First-principles data

We ran r2SCAN+U on Cr1 F6 Li1 Pd1 (P3̄1c) and found that its net magnetic moment μ is 0.11 μB/atom.
When Gd2 Ni1 O4 (I4/mmm) is calculated with DFT-PBE, the net magnetic moment μ is 0.00 μB/atom.
When RbNaPtAs2 (Pbcm) is calculated with DFT-r2SCAN, the volume per atom is 32.7 A^3/atom.
We ran r2SCAN+U with independent particles and HSE06's gap on Li3Mn2O5 (P-1) (gap: HSE06, wavelength: 589, thickness: 500) and found that its electronic contribution to the relative permittivity at the independent-particle level is 5.20.
When EuIrGe (I41md) is calculated with DFT-r2SCAN, the bulk elastic modulus is 101 GPa.
We ran DFT-r2SCAN on Cd2 Cu1 Mn3 O8 (P1̄) and found that its theoretical density is 5.94 g cm⁻³, its formation energy ΔE_cp relative to the most competing phases is 60 meV/atom and its cohesive energy E_c is 4.40 eV per atom.
We ran DFT-PBE on PbSe (R-3) and found that its net magnetic moment μ is 0.00 μB/atom.
When VOs (Pm-3m) is calculated with DFT-r2SCAN, the E_form is -0.32 eV per atom.
When wurtzite BeO is calculated with r2SCAN+rVV10, the volume per atom is 6.8 A^3/atom. When it is measured, the volume is 6.90 Å³/atom (diffraction).
When AlCl3 (P21/c) is calculated with r2SCAN+D4, the volume per atom is 27.4 A^3/atom. When AlCl3 (C2/m) is measured, the volume is 22.09 Å³/atom (diffraction).
We ran r2SCAN+rVV10 on Cl6 Sc1 Y1 (R3) and found that its E_form is -2.59 eV per atom.
When Y4Zr3O12 (P1) is calculated with DFT-r2SCAN, the volume per atom is 13.2 A^3/atom.
When Na4Sn3S8 (C2/c) is calculated with DFT-r2SCAN, the E_form is -0.90 eV per atom.
When MnWBr5 (C2/m) is calculated with r2SCAN+U+rVV10, the theoretical density is 5.04 g cm⁻³ and the formation energy ΔE_cp relative to the most competing phases is 55 meV/atom.
When Fe8 Mn4 Y1 (Fmm2) is calculated with DFT-r2SCAN, the volume per atom is 13.8 A^3/atom.
When F7 K1 Ni1 Zr1 (Cmcm) is calculated with r2SCAN+U, the computed E_g is 4.80 eV.